Simulation summary

Task: estimate the PBEsol result for Ca2TiTaO6 in P4/mmm (at 12 GPa).
Answer: unit cell dimension a 3.854 angstrom, length of lattice vector c 7.709 angstrom, ρ 5.872 g/cm³, ⟨dNN⟩ 2.050 angstrom and mean bond length between the Ca site and its 12 nearest neighbours 2.731 angstrom

Q: What does PBE give for YSc2AlN4 in #139?
A: The unit cell dimension a is 4.612 angstrom, the length of lattice vector c is 8.832 angstrom, the ρ is 4.629 g/cm³, the ⟨dNN⟩ is 2.154 angstrom, the shortest Y–neighbor distance in the first coordination shell is 2.306 angstrom and the largest Y–ligand distance in the first coordination shell is 2.385 angstrom.

Q: What does rev-vdW-DF2 give for WMoP2Br2 in #187 (P = 1 GPa)?
A: The unit cell dimension a is 3.213 angstrom, the length of lattice vector c is 12.34 angstrom, the ρ is 7.551 g/cm³, the ⟨dNN⟩ is 2.548 angstrom, the shortest Mo–neighbor distance in the first coordination shell is 2.639 angstrom and the largest Mo–ligand distance in the first coordination shell is 2.639 angstrom.

Q: What does r2SCAN give for W2MoSi6 in #139?
A: The unit cell dimension a is 3.211 angstrom, the length of lattice vector c is 23.42 angstrom, the ρ is 8.694 g/cm³ and the ⟨dNN⟩ is 2.587 angstrom.

Q: What does r2SCAN give for Co2Ni in Cm?
A: The unit cell dimension a is 9.105 angstrom, the cell parameter along the b axis is 2.457 angstrom, the length of lattice vector c is 5.884 angstrom, the ρ is 9.219 g/cm³, the ⟨dNN⟩ is 2.454 angstrom and the β angle of the conventional unit cell is 104.9 degrees.

Q: What does PBEsol give for CrNiSe2 in P-3m1 (at 5 GPa)?
A: The unit cell dimension a is 3.540 angstrom, the length of lattice vector c is 5.490 angstrom, the ρ is 7.486 g/cm³, the ⟨dNN⟩ is 2.452 angstrom, the shortest Cr–neighbor distance in the first coordination shell is 2.482 angstrom and the largest Cr–ligand distance in the first coordination shell is 2.745 angstrom.

Q: What does PBEsol give for tetragonal KHF2 (uniaxial strain ∥ [110]: +0.75%)?
A: The unit cell dimension a is 5.639 angstrom, the length of lattice vector c is 6.731 angstrom, the ρ is 2.424 g/cm³, the ⟨dNN⟩ is 1.546 angstrom, the shortest H–neighbor distance in the first coordination shell is 1.148 angstrom and the largest H–ligand distance in the first coordination shell is 1.148 angstrom.
Experiment gives unstrained KHF2 (tetragonal, I4/mcm) a = 5.67, c = 6.81 Å and a density of 2.37 g/cm³ (298 K).

Q: What does PBE give for InAl2N3 in #156 (uniaxial strain ∥ [11-20]: +1%)?
A: The unit cell dimension a is 3.254 angstrom, the length of lattice vector c is 8.072 angstrom, the ρ is 4.699 g/cm³, the ⟨dNN⟩ is 1.935 angstrom, the shortest Al–neighbor distance in the first coordination shell is 1.870 angstrom and the largest Al–ligand distance in the first coordination shell is 1.981 angstrom.

Q: What does PBEsol give for PbBi2SnO6 in #155 (P = 7.5 GPa)?
A: The unit cell dimension a is 6.049 angstrom, the length of lattice vector c is 14.42 angstrom, the ρ is 9.154 g/cm³, the ⟨dNN⟩ is 2.117 angstrom, the shortest Bi–neighbor distance in the first coordination shell is 2.215 angstrom and the largest Bi–ligand distance in the first coordination shell is 2.389 angstrom.

Task: estimate the PBEsol result for Ti2NbTa2C5 in #160 (uniaxial strain ∥ [0001]: -2%).
Answer: unit cell dimension a 3.123 angstrom, length of lattice vector c 37.17 angstrom, ρ 9.688 g/cm³, ⟨dNN⟩ 2.180 angstrom, shortest Ti–neighbor distance in the first coordination shell 2.162 angstrom and largest Ti–ligand distance in the first coordination shell 2.174 angstrom

Task: estimate the PBEsol result for antiperovskite ZnCo3C (spin-polarized, FM).
Answer: unit cell dimension a 3.696 angstrom, ρ 8.362 g/cm³ and ⟨dNN⟩ 2.001 angstrom

Q: What does r2SCAN give for NbSnS2 in #194 (P = 6 GPa)?
A: The unit cell dimension a is 3.264 angstrom, the length of lattice vector c is 17.09 angstrom, the ρ is 5.809 g/cm³, the ⟨dNN⟩ is 2.513 angstrom, the shortest Nb–neighbor distance in the first coordination shell is 2.448 angstrom and the largest Nb–ligand distance in the first coordination shell is 2.448 angstrom.
Measurements on NbSnS2 (P63/mmc) at ambient pressure find a = 3.324, c = 17.37 Å (diffraction) and a density of 5.51 g/cm³ (X-ray density, X-ray powder diffraction).